| Formula | Space group | Case | Method | Result | experimental value |
|---|---|---|---|---|---|
| GaSiZr4 | I422 | pressure: 6 GPa | r²SCAN | cell parameter a 6.552 angstrom; cell length c 5.308 angstrom; ρ_calc 6.745 g/cm^3; average nearest-neighbor distance ⟨dNN⟩ 2.759 angstrom; minimum first-shell distance around Si 2.654 angstrom; maximum distance from Si to its first-shell neighbors 2.811 angstrom | - |
| CGe2Si11 | Imm2 | - | r²SCAN | cell parameter a 3.754 angstrom; b-axis length 3.759 angstrom; cell length c 37.35 angstrom; ρ_calc 2.938 g/cm^3; average nearest-neighbor distance ⟨dNN⟩ 2.287 angstrom; minimum first-shell distance around Ge 2.354 angstrom | - |
| NbTi5 | Amm2 | uniaxial strain ε = -1% along [001] | r²SCAN | cell parameter a 4.422 angstrom; b-axis length 3.286 angstrom; cell length c 14.34 angstrom; ρ_calc 5.297 g/cm^3; average nearest-neighbor distance ⟨dNN⟩ 2.799 angstrom; minimum first-shell distance around Nb 2.791 angstrom | - |
| Fe2Ni3Ge | P-3m1 | at 3 GPa | GGA-PBEsol | cell parameter a 3.951 angstrom; cell length c 9.802 angstrom; ρ_calc 9.034 g/cm^3; average nearest-neighbor distance ⟨dNN⟩ 2.344 angstrom; minimum first-shell distance around Fe 2.309 angstrom; maximum distance from Fe to its first-shell neighbors 2.681 angstrom | - |
| C4H8N3O4P | P1 | pressure: 3 GPa | HSE06+D3 | cell parameter a 4.472 angstrom; b-axis length 6.029 angstrom; cell length c 6.353 angstrom; ρ_calc 1.931 g/cm^3; average nearest-neighbor distance ⟨dNN⟩ 1.152 angstrom; minimum first-shell distance around P 1.385 angstrom | C4H8N3O4P (P1): a = 4.562, b = 6.474, c = 6.593 Å (single crystal, 293 K, single-crystal X-ray diffraction, on the paper's own axes) |
| AsCd2Sb3Sn2 | C2 | biaxial ε∥ = -2.25%, (100) plane | r²SCAN | cell parameter a 14.45 angstrom; b-axis length 6.340 angstrom; cell length c 6.308 angstrom; ρ_calc 5.741 g/cm^3; average nearest-neighbor distance ⟨dNN⟩ 2.704 angstrom; minimum first-shell distance around As 2.645 angstrom | - |
| V5In | Cmmm | - | r²SCAN | cell parameter a 4.460 angstrom; b-axis length 12.49 angstrom; cell length c 3.119 angstrom; ρ_calc 7.061 g/cm^3; average nearest-neighbor distance ⟨dNN⟩ 2.508 angstrom | - |
| alpha-GeSe | - | - | r²SCAN+rVV10 | cell parameter a 11.00 angstrom; b-axis length 3.804 angstrom; cell length c 4.533 angstrom; ρ_calc 5.308 g/cm^3; average nearest-neighbor distance ⟨dNN⟩ 2.557 angstrom; minimum first-shell distance around Se 2.557 angstrom | a = 10.833, b = 3.836, c = 4.395 Å (orthorhombic alpha-GeSe, single crystal, 250.7 K, Pnma setting, single-crystal XRD, on the paper's own axes), density = 5.529 g/cm³ (orthorhombic) |
| Cs3F6Sc | Fm-3m | - | HSE | cell parameter a 9.703 angstrom; ρ_calc 4.055 g/cm^3; average nearest-neighbor distance ⟨dNN⟩ 2.392 angstrom | - |
| Hf3Te2 | I4/mmm | biaxial ε∥ = -1.2%, (001) plane | r²SCAN+D3(BJ) | cell parameter a 3.634 angstrom; cell length c 18.32 angstrom; ρ_calc 10.85 g/cm^3; average nearest-neighbor distance ⟨dNN⟩ 2.923 angstrom; minimum first-shell distance around Te 2.890 angstrom; maximum distance from Te to its first-shell neighbors 3.054 angstrom | unstrained Hf3Te2 (I4/mmm): a = 3.684, c = 17.901 Å (cell quoted from ICSD entry 75936) |
| TlFeCl6 | R-3 | spins parallel | GGA-PBEsol | cell parameter a 6.172 angstrom; cell length c 16.87 angstrom; ρ_calc 4.232 g/cm^3; average nearest-neighbor distance ⟨dNN⟩ 2.395 angstrom | - |
| In5Sn2 | C2/m | +1.5% uniaxial strain along [100] | r²SCAN | cell parameter a 11.09 angstrom; b-axis length 4.755 angstrom; cell length c 7.172 angstrom; ρ_calc 7.171 g/cm^3; average nearest-neighbor distance ⟨dNN⟩ 3.271 angstrom; minimum first-shell distance around Sn 3.239 angstrom | - |
| AsCaO8PSr2 | R3m | - | r²SCAN | cell parameter a 5.463 angstrom; cell length c 19.70 angstrom; ρ_calc 4.396 g/cm^3; average nearest-neighbor distance ⟨dNN⟩ 1.796 angstrom | - |
| InNbO8P2 | C2/m | pressure: 9 GPa | HSE | cell parameter a 7.893 angstrom; b-axis length 5.188 angstrom; cell length c 7.515 angstrom; ρ_calc 4.329 g/cm^3; average nearest-neighbor distance ⟨dNN⟩ 1.647 angstrom; minimum first-shell distance around O 1.465 angstrom | - |
| CoCuS2Y4 | Amm2 | biaxial ε∥ = -3%, (001) plane | r²SCAN | cell parameter a 3.836 angstrom; b-axis length 3.733 angstrom; cell length c 22.63 angstrom; ρ_calc 5.556 g/cm^3; average nearest-neighbor distance ⟨dNN⟩ 2.650 angstrom; minimum first-shell distance around Cu 2.454 angstrom | - |
| alpha-Bi2O3 | - | uniaxial strain ε = -1% along [100] | r²SCAN | cell parameter a 5.822 angstrom; b-axis length 8.235 angstrom; cell length c 7.497 angstrom; ρ_calc 9.316 g/cm^3; average nearest-neighbor distance ⟨dNN⟩ 2.159 angstrom; minimum first-shell distance around Bi 2.133 angstrom | Bi2O3 (monoclinic alpha, P21/c): a = 5.849, b = 8.166, c = 7.51 Å (P21/c setting, on the paper's own axes); unstrained Bi2O3 (bismite, P21/c): density = 9 g/cm³ |